formula  space group  observed  functional  average volume per atom [Å³/atom]
CaLi$_2$  Fd$\bar{3}$m  volume 28.94 Å³/atom (diffraction)  r2SCAN  28.5